Calculated properties

Formula & Symmetry & System & measured & Functional & Remark & Result \\
\hline
PtCo3Mn2 & Cmmm & - & - & LDA & - & electronic DOS in a window of about ±0.2 eV centered on the Fermi energy 1.512 states/eV per atom; spin polarization near the Fermi level 7.50 %; maximum site-projected spin moment 2.520 Bohr magnetons \\
Cs2BaHfS4 & P-3m1 & - & - & RPBE & - & E_f -1.45 eV/atom \\
cubic perovskite YAlO3 & Pm-3m & - & YAlO3 (Pnma): longitudinal speed of sound = 8.13 km/s (at room temperature, from the elastic moduli and density); YAlO3 (perovskite structure, Pnma): transverse speed of sound = 4.57 km/s (polycrystal) & r2SCAN & - & elastic stiffness c44 164.6 GPa; ν_VRH 0.217; polycrystalline P-wave velocity 8.855 km s⁻¹; transverse wave speed c_T in a polycrystalline solid 5.322 km s⁻¹; Debye temperature from elastic wave velocities 814.0 K \\
WReO6 & Fm-3m & - & - & PBE & doubtful: it includes the strain energy of another functional's geometry & E − E(P4/mmm) -3.57 meV atom⁻¹ \\
ordered InP0.5As0.5 & P-4m2 & under uniaxial strain of +2.25% in the [001] direction, other dimensions fixed & - & PBEsol & without LO-TO splitting & ω_max(Γ) 284 1/cm \\
Zr2HfSiO8 & I-4 & +4.5% [001]/[100] shear strain & - & MACE-MPA-0 (machine-learned potential) & - & E(ε) − E(0) 0.197 meV atom⁻¹; shear stress component 0.293 GPa \\
TiMg2SiO6 & Cm & same cell size and shape as Mg2SiGeO6 & - & r2SCAN & doubtful & average electron effective mass 1.76 m_e \\
Zn4S5F3 & Imm2 & - & - & PBEsol & - & electronic DOS in a window of about ±0.4 eV centered on the Fermi energy 0.217 states/eV per atom \\
fluorite-type cobalt disilicide & Fm-3m & ε_biax = -3% in the (001) plane & unstrained CoSi2 (Fm-3m): volume = 12.87 Å³/atom (diffraction) & GFN1-xTB (tight binding) & - & average volume per atom 13.5 Å3/atom \\
2H-stannic sulfide & P-3m1 & - & smallest direct gap = 2.88 eV (optical measurement) & GW (G0W0 from PBE) & - & computed minimum direct band gap 2.629 eV \\
CdBeNCl & P3m1 & 10 GPa & - & PET-OMAD-S (machine-learned potential) & - & lowest zone-center optical phonon frequency (negative if imaginary) 97.79 1/cm \\
Ni6PtMn & Pmm2 & - & - & PBEsol & - & D_calc 11.06 g/cc; mean NN distance 2.485 Å; a-axis lattice constant 4.093 Å; cell length b 5.041 Å; unit cell dimension c 4.380 Å; avg. NN distance at the Mn site (12 neighbors) 2.519 Å \\
ScGe2SbS5 & P3m1 & - & - & LDA & - & average volume per atom 20.4 Å3/atom \\
ordered AlAs0.5Sb0.5 & P3m1 & - & - & PET-OMat-S+D3(BJ) (machine-learned potential) & - & lowest zone-center optical phonon frequency (negative if imaginary) 52.67 1/cm \\
ordered PtS0.5Se1.5 & Cm & ε_biax = -1.6% in the (100) plane & - & LDA & - & computed electronic band gap 0.00 eV \\
CrVCl6 & - & ultrathin sheet, in-plane uniaxial ε = +1%, ⊥ shortest lattice translation, other dimensions kept constant & - & r2SCAN & doubtful: a control may not isolate what it is meant to, or may not be quite as described & conduction band minimum below the vacuum level 5.75 eV \\